Calculated properties

r2SCAN+rVV10 predicts that trigonal Bi12Ge3Si2Te19 in P31m (far pair) has a cell length a of 7.504 Å and a c-axis lattice parameter of 24.05 Å.
r2SCAN+D3(BJ)+SOC gives a (010)-oriented monoclinic CGe2Si5 surface in Cm (3.7 Å film) a valence band maximum below the vacuum level of 4.90 eV.
MACE-MPA-0 (machine-learned potential) gives monoclinic Nb5Cu intermetallic in P2/m a mean atomic volume of 17.2 Å3/atom.
GGA-PBEsol predicts that Mg7InSn2 in I4/mmm has a mean atomic volume of 24.2 Å3/atom.
GGA-PBEsol predicts that monoclinic ordered Sc0.25Ga0.25Al0.5N in Pm has a hole effective mass mh* harmonically averaged over directions of 3.003 m_0, a G_VRH of 80.93 GPa, an E_VRH of 211.0 GPa, a Poisson's ratio (Hill) of 0.304, a longitudinal wave speed cL in a polycrystal of 8.433 km/s and a speed of sound (shear waves, polycrystal) of 4.478 km/s.
Measurements on TaCo2Al (Fm-3m) find an ordered moment of 0.75 μB (for Co). LDA gives TaCo2Al in Fm-3m a N(E) within ~0.2 eV of EF of 0.882 states/eV per atom, a ⟨vF⟩ of 2.280 10⁵ m/s, a near-EF spin polarization of -6.56 % and a maximum local spin moment of 0.711 μ_B.
BEEF-vdW predicts that silver incorporated on the palladium sublattice (site 3 of 3) in tetragonal strontium palladium tin arsenide Sr2Pd4Sn3As in P-4m2 (1 in 16) has a N(E) within ~0.4 eV of EF of 0.484 states/eV per atom.
HSE06 predicts that MgIn9Ga2 in P4/mmm has a N(E) within ~0.4 eV of EF of 0.394 states/eV per atom.
PBEsol+SOC predicts that Rb2CoI4 in P21/m has a maximum local spin moment of 2.260 μ_B and a maximum absolute local orbital moment of 0.205 μ_B.
r²SCAN gives a (110)-oriented surface of tetragonal Hf4RuZn3 intermetallic in P4/mmm (4.6 Å film) a N(E) within ~0.2 eV of EF of 1.088 states/eV per atom.
PBEsol+DMFT gives rhombohedral strontium palladium fluoride SrPdF6 in R-3m a maximum long-time d-shell magnetic moment in the paramagnetic phase of 0.078 μ_B and a highest instantaneous on-site magnetic moment of the d electrons of 1.012 μ_B.
HISS gives a (010)-oriented surface of orthorhombic Mg2La3Au3Sn intermetallic in Amm2 (6.5 Å film) a N(E) within ~0.2 eV of EF of 0.841 states/eV per atom.